DFT results

Formula; Space group; Functional; Volume per atom [Å^3/atom]; experimental value
langbeinite-type Rb₂Ca₂(SO₄)₃; -; DFT-r2SCAN; 15.7; volume = 15.46 Å³/atom (293 K, diffraction)
hexagonal Zr₃Ti₂Ge₃; #193; DFT-r2SCAN; 18.1; -
monoclinic Na₅GaGe₂; #11; DFT-r2SCAN; 26.3; -
tetragonal CuHg₂InSe₄; #121; DFT-r2SCAN; 27.0; -
cubic holmium stannate; #227; DFT-r2SCAN; 12.6; -
trigonal TiCr₃Ge₂C₂; #156; DFT-PBEsol; 11.3; -
Ta11Al4; P2/m; DFT-r2SCAN; 17.3; -
orthorhombic BaErAuSe₃; #63; r²SCAN+rVV10; 26.0; -
layered LiMoO₂; #166; r²SCAN+rVV10; 8.8; -
monoclinic Pb₇Ni₈SnI₈O₄₈; #5; DFT-HSE06; 13.3; -
Ba2VS4; Pnma; DFT-r2SCAN; 27.1; -
monoclinic LiTiSi₂O₆; #15; DFT-r2SCAN; 10.6; -